Rb3TaS2Se2 (space group Fmm2) was studied in DFT (PBEsol), where its ΔH_f equals -1.17 eV per atom.
Within PET-MAD-S 1.6 (machine-learned potential), intermetallic MgIn2 (space group C2/c) (remark: doubtful) is found to have a ΔH_f of -0.08 eV per atom.
intermetallic CoGaSn (space group F-43m) was studied in MS-B86bl, where its ΔH_f equals -0.13 eV per atom.
intermetallic Ta2V3Cu (space group R-3m) was studied in DFT (PBEsol), where its ΔH_f equals -0.02 eV per atom.
Within r2SCAN meta-GGA, magnesium cadmium oxide (Mg5CdO6) (space group P-3m1) is found to have a ΔH_f of -2.65 eV per atom.
magnesium indium gallium oxide (MgInGa4O8) (space group F-43m) was studied in HSE06 hybrid DFT, where its ΔH_f equals -1.88 eV per atom.
LiBaScAs2 (space group I-4m2) was studied in r2SCAN meta-GGA, where its ΔH_f equals -1.33 eV per atom.
palladium silver nitride (PdAg3N) (space group Pm-3m) was studied in HSE06 hybrid DFT, where its ΔH_f equals 0.52 eV per atom.
GaB4AsP3Sb (space group P1) was studied in r2SCAN meta-GGA, where its ΔH_f equals -0.18 eV per atom.
Ag2SO2 (space group Fdd2) was studied in DFT (PBEsol), where its ΔH_f equals 0.09 eV per atom.
intermetallic Mo3Ir2Cu3 (space group Amm2) was studied in DFT-LDA (remark: doubtful: it includes the strain energy of another functional's geometry), where its ΔH_f equals 0.15 eV per atom.
gold indium sulfide (AuInS2) (space group P-4m2) was studied in HSE06 hybrid DFT, where its ΔH_f equals -0.35 eV per atom.
Within r2SCAN+SOC, intermetallic TiNbIn (space group I4mm) is found to have a ΔH_f of -0.10 eV per atom.
CaHgC4N4S4 (space group I-4) was studied in OFR2, where its ΔH_f equals -0.14 eV per atom.
intermetallic Cd3Zr (space group P4/mmm) was studied in r2SCAN meta-GGA, where its ΔH_f equals -0.11 eV per atom.
Ba4Sn2SeS7 (space group P1) was studied in PBEsol+D3(BJ) (remark: doubtful: it includes the strain energy of another functional's geometry), where its ΔH_f equals -1.64 eV per atom.
As2S2Se (space group R3m) was studied in MACE-MPA-0+D3(BJ) (machine-learned potential), where its ΔH_f equals -0.18 eV per atom.
Within RPA@r2SCAN, Zn2SiO4 (space group I-42m) is found to have a ΔH_f of -2.30 eV per atom. In experiments on Zn2SiO4 (R-3), the formation enthalpy is -1636.7 kJ/mol (298 K).
Within MACE-MPA-0 (machine-learned potential), magnesium cadmium hafnium oxide (Mg3Cd3HfO8) (space group C2/m) is found to have a ΔH_f of -2.19 eV per atom.
Within DFT-LDA, NaMgAsO4 (space group I-4) is found to have a ΔH_f of -2.18 eV per atom.
Within r2SCAN+rVV10, MnPt8 (space group I4/mmm) is found to have a ΔH_f of -0.25 eV per atom.
Within r2SCAN meta-GGA, Ag2CdGeS2Se2 (space group Fmm2) is found to have a ΔH_f of -0.40 eV per atom.
Ti3MoCN3 (space group Pmm2) was studied in LAK (remark: doubtful: it includes the strain energy of another functional's geometry), where its ΔH_f equals -1.28 eV per atom.
calcium tantalum nitride (CaTaN2) (space group R-3m) was studied in HSE06 hybrid DFT, where its ΔH_f equals -1.26 eV per atom. When it is measured, the formation enthalpy is -643.7 kJ/mol (powder, high-temperature oxide melt drop solution calorimetry).